First-principles data

PW91 gives Sn6Ge2SSe5Te2 [Pm] a theoretical direct gap E_g,dir of 0.989 eV.
DFT-LDA gives MoWSe2Te2 [P-6m2] a harmonic average of the effective mass of holes over crystal directions of 0.718 m_e.
DFT-LDA predicts that TiSb (titanium monoantimonide) [P6_3/mmc] (initial structure: wurtzite) has a density of states N(E) averaged over approximately E_F ± 0.2 eV of 1.396 states/eV per atom and a mean carrier speed at the Fermi energy of 2.111 10⁵ m/s.
PET-OMat-S (machine-learned potential) predicts that spinel V2CuS4 has an average volume per atom of 17.2 Å3/atom.
EAM (force field) gives Ni3Co2Fe [C2/m] (under 10 GPa) an average volume per atom of 10.5 Å3/atom.
GGA-PBEsol gives GaP [R-3m] (+2.4% biaxial strain in the (0001) plane) (remark: without LO-TO splitting) a maximum zone-center phonon frequency (no LO-TO splitting) of 450 cm^-1. In the lab, unstrained GaP (F-43m) shows a highest zone-centre phonon of 366 cm⁻¹ (300 K, infrared reflectivity).
GGA-PBE predicts that Ti2NCl [P-6m2] (on the lattice of Ti2NBr) has a mean distance to the closest neighbouring atom of 2.333 angstrom and a mean distance between the chlorine site and the 6 closest atoms of 2.699 angstrom.
GGA-PBEsol predicts that GaYN2 [Pmc2_1] has an electron effective mass of 0.24 m_e.